DFT results

According to r²SCAN+rVV10, the NbC(100)–1L WS2 interface has an energy per unit area to separate the interface into unrelaxed slabs of 0.633 J m-2, an out-of-plane spacing between the 2D layer and the electrode of 3.02 Å, a contact work function of 3.69 eV and a vacuum level shift on adding the 2D layer of 0.384 eV.
At the r²SCAN+rVV10 level, Pb(111)/La-terminated X1 oxyorthosilicate-type La2SiO5(010) shows a vertical distance across the interface of 2.89 Å.
According to r²SCAN+rVV10, the fcc Ag(111)/trigonal SrMg2Bi2(0001) interface has a shortest film–substrate distance of 2.74 Å and an interface dipole potential step ΔV of 1.34 eV.
At the r²SCAN+rVV10 level, the cubic PtP2(100)/rock-salt LiF(100) interface shows a W_sep of 0.292 J m-2, a shortest film–substrate distance of 2.92 Å and an interface dipole potential step ΔV of 0.436 eV.
At the r²SCAN+rVV10 level, the body-centered tetragonal In(101)/monoclinic ZrTe3(101) interface, fit 3 shows a W_sep of 0.720 J m-2, a shortest film–substrate distance of 2.92 Å and a work function difference (In minus ZrTe3) of -0.729 eV.
According to HSE06 + spin-orbit coupling, the GaAs–In0.125Al0.6875Ga0.1875P heterointerface on a (110) GaAs substrate has a conduction band discontinuity ΔEc (positive if higher in In0.125Al0.6875Ga0.1875P) of 0.000609 eV, a valence band discontinuity ΔEv (positive if higher in GaAs) of 0.765 eV, a computed band gap Eg of GaAs of 1.30 eV and a computed band gap Eg of In0.125Al0.6875Ga0.1875P of 2.07 eV.
According to r²SCAN+rVV10, the cubic Hg3S2Cl2(100)/rhombohedral TlBiTe2(10-14) interface has a W_sep of 0.667 J m-2, a shortest film–substrate distance of 2.66 Å and an interface dipole potential step ΔV of 1.18 eV.
According to r²SCAN+rVV10 with HSE06 band edges, F-43m TiCoSb(110) on Pnma Sb2Se3(100) has a valence band discontinuity ΔEv (positive if higher in TiCoSb) of 0.477 eV and a conduction band discontinuity ΔEc (positive if higher in TiCoSb) of 0.536 eV.
At the r²SCAN+rVV10 level, CuPd(110)/ζ-Fe2N-type W2C(111) shows a W_sep of 3.42 J m-2, an effective work of adhesion min(W_sep, 2γ_metal) of 3.42 J m-2, a contact angle of 41.1 deg and a vertical distance across the interface of 1.69 Å.
At the r²SCAN+rVV10 with HSE06 band edges level, monolayer WS2 on Cu3Au(111) (remark: this method failed a lab check: a barrier's change between two contacts, against spectra) shows a Schottky barrier Φn of 0.645 eV and a Schottky barrier Φp of 1.42 eV.
At the r²SCAN+rVV10 with HSE06 band edges level, orthorhombic Ag2GeS3(110) covered by trirutile ZnSb2O6(100) shows a valence band discontinuity ΔEv (positive if higher in ZnSb2O6) of -2.57 eV and a conduction band discontinuity ΔEc (positive if higher in ZnSb2O6) of -1.38 eV.
At the HSE06 with r²SCAN's spin-orbit shift level, 1L-HfNCl/1L-Bi2Te3 shows a computed band gap Eg of HfNCl of 3.37 eV.
According to r²SCAN+rVV10, the bcc Na(100)/cubic YPt3(111) interface, fit 4 has a W_sep of 1.59 J m-2, a shortest film–substrate distance of 2.79 Å and a work function difference (Na minus YPt3) of -1.73 eV.
According to r²SCAN+rVV10, the cubic ZrOS(100)/rock-salt MgO(100) interface has a W_sep of 1.41 J m-2, a shortest film–substrate distance of 2.07 Å and an interface dipole potential step ΔV of 1.21 eV.
At the r²SCAN+rVV10 level, the cubic BaZrO3(110)/cubic MgTe2(110) interface shows a W_sep of 0.980 J m-2, a shortest film–substrate distance of 1.90 Å and an interface dipole potential step ΔV of -0.517 eV.
According to r²SCAN+rVV10 with HSE06 band edges, the cubic ZrIr3(100)/half-Heusler YNiSb(100) interface (remark: this method failed a lab check: a barrier's change between two metals on one substrate) has a Schottky barrier Φn of 0.332 eV and a Schottky barrier Φp of 0.0683 eV.
At the r²SCAN+rVV10 with HSE06 band edges level, the cubic Mo3Si(100)/rhombohedral CaMgC2O6(10-14) interface (remark: this method failed a lab check: a barrier's change between two metals on one substrate) shows a Schottky barrier Φn of 2.69 eV and a Schottky barrier Φp of 4.50 eV.
At the r²SCAN+rVV10 level, the fcc Ag(111)/trigonal HfSe2(0001) interface shows a shortest film–substrate distance of 2.78 Å and an interface dipole potential step ΔV of -0.448 eV.
At the r2SCAN level, rock salt PoSr shows a V/N of 40.3 Å³ per atom. As measured, PoSr (Fm-3m) has a volume of 39.23 Å³/atom (diffraction).
At the r²SCAN+rVV10 with HSE06 band edges level, cubic CsH(100) covered by cubic BAs(110) shows a valence band discontinuity ΔEv (positive if higher in BAs) of -0.762 eV and a conduction band discontinuity ΔEc (positive if higher in BAs) of -2.23 eV.
At the r²SCAN+rVV10 level, the hexagonal PtSb(10-11)/orthorhombic K2PtS2(011) interface (remark: this method failed a lab check: work of separation) shows a W_sep of 0.838 J m-2.
According to r²SCAN+rVV10 with HSE06 band edges, F-43m InP(110) on R-3m Ba3Nb2O8(01-12) has a valence band discontinuity ΔEv (positive if higher in InP) of 2.96 eV and a conduction band discontinuity ΔEc (positive if higher in InP) of -1.85 eV.
At the HSE06 + spin-orbit coupling level, the Cd0.5625Zn0.4375Se–Hg0.4375Cd0.25Mg0.3125S0.875Se0.125 heterointerface on a (001) Zn0.5Cd0.5Se substrate shows a conduction band discontinuity ΔEc (positive if higher in Hg0.4375Cd0.25Mg0.3125S0.875Se0.125) of -0.362 eV, a valence band discontinuity ΔEv (positive if higher in Cd0.5625Zn0.4375Se) of 0.378 eV, a computed band gap Eg of Cd0.5625Zn0.4375Se of 1.68 eV and a computed band gap Eg of Hg0.4375Cd0.25Mg0.3125S0.875Se0.125 of 1.70 eV.
According to r²SCAN+rVV10, the orthorhombic Co2Si(101)/monoclinic HfSe3(001) interface (remark: this method failed a lab check: work of separation) has a W_sep of 1.63 J m-2.